When tetragonal ZnCs2BrF3 in P4mm, No. 99 is calculated with r²SCAN+rVV10, the volume per atom is 23 Å³ per atom.
We ran isotropic Eliashberg theory in PBEsol on rhombohedral PbAs3 in R-3m, No. 166 and found that its superconducting critical temperature Tc from the isotropic Eliashberg equations is 0.2 K.
When CaSc2GaC in P4/mmm is calculated with DFT-r2SCAN, the α_sol (flat surface) is 52 %, the plasmonic figure of merit −ε′/ε″ at 633 nm is 0.00 and the reflectance at 633 nm is 42 %.
When trigonal Hf2N2S in P-3m1, No. 164 is calculated with DFT-HSE06, the net magnetization is 0.0 μB/atom.
We ran DFT-HSE06 on marcasite FeS2 in Pnnm and found that its calculated minimum direct energy gap is 2.92 eV.
When orthorhombic VK2F7 in Cmme, No. 67 is calculated with r²SCAN+rVV10, the net magnetization is 0.0 μB/atom.
We ran DFT-r2SCAN on tetragonal WLiRbO4 in I-4, No. 82 and found that its ΔHf is -2.4 eV/atom.
As measured, MgTiO3 (R-3) has a volume of 10.25 Å³/atom (diffraction). When geikielite (magnesium metatitanate) is calculated with vdW-DF3-opt2, the volume per atom is 10 Å³ per atom.
When hexagonal CuPt in P63/mmc, No. 194 is calculated with PET-MAD, in a cluster expansion on structures that the potential relaxed and DFT didn't, the order–disorder Tc (MLIP cluster expansion) is 1221 K, the onset temperature of the fully disordered phase (ML-potential cluster expansion) is 1776 K, the antisite concentration at 1000 K from a cluster expansion fitted to a machine-learned potential is 5.7 % and the energy of ordering from the cluster expansion of a machine-learned force field is 72 meV atom⁻¹.
We ran DFT-r2SCAN on Mg2ZnWN4 in I-42m and found that its volume per atom is 13 Å³ per atom.
When TiO2(B) in C2/m is calculated with vdW-DF3-opt2, the net magnetization is 0.0 μB/atom.
When orthorhombic Mg2GeTe4 in Pnma, No. 62 is calculated with DFT-r2SCAN, the calculated energy band gap is 0.7 eV.
When trigonal K2Rb2I in P-3m1, No. 164 is calculated with r²SCAN+rVV10, the E_compound − E_competing phases is 25 meV atom⁻¹ and the total density of states (TDOS) at EF is 0.50 per eV per atom.
When rhombohedral Ni12SrB6 in R-3m, No. 166 is calculated with DFT-r2SCAN, the modulus of rigidity (G) is 103.6 GPa and the Young's modulus is 262 GPa.
When orthorhombic phosphoryl nitride in I212121, No. 24 is calculated with r²SCAN+rVV10, the orientation-averaged dn/dp is 7.01 10⁻³ per GPa, the maximum stress-optic constant C is 9.16 per TPa, the maximum acousto-optical figure of merit n⁶p²/(ρv³) for longitudinal sound waves is 2.20 10⁻¹⁵ s³/kg and the maximum Brillouin figure of merit n⁷p²/(ρv) is 199 10⁻⁹ m² s/kg.
When NiCu2Au in P4/mmm is calculated with DFT-r2SCAN (remark: the magnetic order is undecided), the net magnetization is 0.0 μB/atom.
When HoSbTe in P4/nmm is calculated with r²SCAN+rVV10, the volume per atom is 28 Å³ per atom.
When tetragonal SnAlNaS4 in I-4, No. 82 is calculated with DFT (LDA), the ΔHf is -0.8 eV/atom.
We ran r²SCAN+rVV10 on tetragonal ThLa3 in I4/mcm, No. 140 and found that its volume per atom is 34 Å³ per atom.
We ran DFT-HSE06 on orthorhombic CuLa2RbTeS3 in Cmcm, No. 63 and found that its calculated energy band gap is 2.3 eV.
We ran DFT-r2SCAN on Ra3BaPt2 in P-3m1 and found that its net magnetization is 0.0 μB/atom.
When orthorhombic Ba3Tl2N4 in Pnna, No. 52 is calculated with DFT-r2SCAN, the ΔHf is -0.1 eV/atom.
When cubic TiPtBa2O6 in Fm-3m, No. 225 is calculated with derived from a calculation of effective masses (r²SCAN on HSE06's structure, without spin-orbit coupling), the Nv*K* (electrons) is 28.2.
We ran r²SCAN+U on Li2UF5 in Cmmm and found that its net magnetization is 0.0 μB/atom.
When Hg4O in Pmma is calculated with r²SCAN+rVV10, the plasma energy (minimum over polarisation directions) is 0.94 eV, the α_sol (flat surface) is 55 %, the plasmonic figure of merit −ε′/ε″ at 633 nm is 0.00, the reflectance at 633 nm is 49 %, the visible light transmission (VLT) at 10 nm film thickness is 19 % and the reflectivity difference ΔR between polarisations at λ = 633 nm is 6 points.
We ran DFT-r2SCAN on orthorhombic TlZnMoO5H in Pnma, No. 62 and found that its volume per atom is 14 Å³ per atom.
When LiBeSb in F-43m is calculated with r²SCAN, with polar phonons by Feynman's polaron, the Fröhlich polaron mass for electrons is 0.406 mₑ and the phonon-renormalized hole mass (Fröhlich polaron) is 0.274 mₑ.
We ran DFT-PBEsol on orthorhombic Mg2NaKH6 in Pmma, No. 51 and found that its volume per atom is 12 Å³ per atom.
In experiments on PtO2 (α, P-3m1), the highest zone-centre phonon is 560 cm⁻¹ (Eg, highest of Raman-active modes only, Raman scattering). When β-platinum(IV) oxide in Pnnm, No. 58 is calculated with DFT-r2SCAN, the pressure derivative of the highest zone-centre vibrational frequency is 4.54 cm⁻¹ per GPa, the −∂ln ω/∂ln V of the highest-frequency phonon at Γ is 1.49, the pressure coefficient of the highest-frequency Raman mode is 4.54 cm⁻¹ per GPa, the lowest Grüneisen coefficient of Brillouin-zone-centre vibrations with frequencies exceeding 50 cm⁻¹ is 1.09, the bulk modulus under hydrostatic pressure is 234 GPa and the maximum zone-center phonon frequency without the nonanalytic correction is 712 1/cm.
We ran DFT-r2SCAN on monoclinic Pb2Cs2Si4O11 in C2/m, No. 12 (remark: without LO-TO splitting) and found that its ω_max(Γ) is 1111 1/cm.
We ran DFT-PBEsol on tetragonal LuSbTe in P4/nmm, No. 129 and found that its net magnetization is 0.0 μB/atom.
When hexagonal TcRe3 in P63/mmc, No. 194 is calculated with DFT-r2SCAN, the volume per atom is 15 Å³ per atom.